Simulation summary

DFT (LDA) gives MgSnO3 (P4mm) a formation energy of -2.09 eV/atom.
DFT-PBEsol gives orthorhombic O1 Te1 V1 (No. 65) (using the TaOTe cell parameters) a magnetic moment per atom of 0.46 μB/atom.
Measurements on MgGeO3 (Pbca) find an optical gap of 5.68 eV (polycrystal, 295 K, diffuse reflectance). revPBE gives ilmenite-type magnesium metagermanate (No. 148) a calculated lowest direct bandgap of 3.337 eV.
GFN1-xTB (tight binding) gives trigonal ordered Ge₀.₇₅Si₀.₂₅ (No. 156) (shear strain of +4.5% between the [0001] and [112̄0] directions) an E_strain of 4.173 meV per atom and a shear stress component of 1.255 GPa.
DFT (LDA) predicts that orthorhombic Mo1 Ta1 Ti1 W1 (No. 35) (under biaxial strain of +1.6% in the (010) plane) has a density of electronic states g(E) within roughly 0.2 eV on either side of the Fermi level of 1.063 states/eV per atom, an E_strain of 7.305 meV per atom and a mean in-plane normal stress in the tension-positive convention of 4.821 GPa.
DFT-PBEsol gives ScAl3O6 (R3) a wavenumber of the lowest-lying optical phonon at the Brillouin zone centre (negative if imaginary) of 241.2 cm-1, a mean high-frequency relative permittivity of 3.754, a polarization-averaged long-wavelength refractive index of 1.938 and a birefringence (n_e − n_o) of -0.042.
DFT (LDA) gives CoPtNi (Imm2) (+1.5% uniaxial strain along [100], other dimensions held) a magnetic moment per atom of 0.91 μB/atom.
DFT (LDA) gives triclinic ordered Mg₀.₂₅Cd₀.₇₅Te (No. 1) (Cm-type order, 42% pairs of dissimilar atoms) (remark: doubtful: it includes the strain energy of another functional's geometry) a total-energy difference E − E(ordered Pm) of -0.048 meV per atom.